DFT results

KTaO3 (space group Pm-3m, no. 221) was studied in G₀W₀@r²SCAN, before the exciton, where its computed G0W0 band gap without excitonic effects equals 3.88 eV.
Within r²SCAN+rVV10, CsCu2I3 (space group F-43m, no. 216) is found to have an E_f of -0.7 eV/atom.
LiMnTiBr6 (space group C2, no. 5) was studied in r²SCAN+U+rVV10, where its computed Eg (direct) equals 1.46 eV.
Within r2SCAN, LuRu3Be2 (space group P6/mmm) is found to have a total magnetic moment per atom of 0.0 Bohr magnetons per atom.
Sr2MnTiO6 (space group P4/mmm) was studied in r²SCAN+U, where its E_f equals -3.0 eV/atom.
Within r²SCAN+U, Li3Co2Fe2O8 (space group C2/m, no. 12) is found to have a maximum on-site magnetic moment of 1.86 Bohr magnetons, a saturation magnetization of 0.27 T and a magnetic energy difference ΔE = E_other − EFM (lowest-energy other order) of 1 meV per magnetic atom.
Within r²SCAN+rVV10, KPbIO6 (space group P312) is found to have an average volume per atom of 16 Å³/atom.
Li2LaLuSn2 (space group P-3m1, no. 164) was studied in r2SCAN, where its modulus of rigidity (G) equals 44 GPa and its Young's modulus E equals 104 GPa.
Within r²SCAN+rVV10, Tl3SbS4 (space group I-43m) is found to have a gravimetric O2 uptake in the first step of 7.4 %.
Within PBE, LuNiO3 (space group Pnma, no. 62) is found to have a maximum on-site magnetic moment of 0.87 Bohr magnetons, a saturation magnetization of 0.22 T, an absolute spin polarisation at the Fermi level of 69 % and a magnetic energy difference ΔE = E_other − EFM (lowest-energy other order) of 1 meV per magnetic atom. In experiments on it, the ordered moment is 1.4 μB (for Ni, the larger of two Ni sites' moments, at 2 K, by neutron diffraction, on a powder).
Within PBE, cubic antiperovskite Sr3BiN is found to have a total magnetic moment per atom of 0.0 Bohr magnetons per atom.
Zr3Cd (space group Pm-3m, no. 221) was studied in r²SCAN+rVV10, where its average volume per atom equals 22 Å³/atom.
ZrPSe (space group Immm, no. 71) was studied in r2SCAN, where its average volume per atom equals 21 Å³/atom.
Li2GeVO5 (space group P4/nmm, no. 129) was studied in PBEsol, where its total magnetic moment per atom equals 0.0 Bohr magnetons per atom.
Within HSE06, MoTe2 (space group P63/mmc) is found to have a computed VBM–CBM gap of 1.3 eV. When MoTe2 (phase not stated) is measured, the band gap is 1.0 eV (approximate).
Within r2SCAN, Cs2ScTa3O10 (space group Cm, no. 8) is found to have a computed VBM–CBM gap of 3.2 eV.
Within r²SCAN+rVV10, Hf(HPO3)2 (space group P-3m1) is found to have an average volume per atom of 12 Å³/atom.
W5Ge2B (space group I4/mcm, no. 140) was studied in r2SCAN, where its computed VBM–CBM gap equals 0.0 eV.
Within HSE06, TlCoMn3O8 (space group Cm, no. 8) is found to have a computed VBM–CBM gap of 1.6 eV.
Within r2SCAN, Li2Nb3S6 (space group R3m, no. 160) is found to have an average volume per atom of 17 Å³/atom.
Within r2SCAN, cubic Rb2KScF6 is found to have a computed VBM–CBM gap of 7.4 eV.
Within r²SCAN, under hydrostatic pressure, EuB2O4 (space group Aea2, no. 41) is found to have a hydrostatic bulk modulus of 62 GPa.
KNiO2 (space group C2/m, no. 12) was studied in r²SCAN+rVV10, where its density equals 4.68 g/cm3, its ΔE vs. competing phases equals 65 meV/atom and its cohesive energy per atom equals 4.20 eV/atom.
Within r2SCAN, CsFeO2 (space group Fd-3m, no. 227) is found to have a modulus of rigidity (G) of 22 GPa and a Young's modulus E of 59 GPa.